DFT results

At the DFT (r2SCAN) level, C15 ZrMo2 (Fd-3m) shows a mean atomic volume of 18.2 Å^3/atom. Experiment gives ZrMo2 (Fd-3m) a volume of 18.36 Å³/atom (diffraction).
According to BLYP, zinc-blende BAs (+0.8% biaxial strain in the (111) plane) has a mean atomic volume of 14.7 Å^3/atom. When unstrained BAs (F-43m) is measured, the volume is 13.63 Å³/atom (diffraction).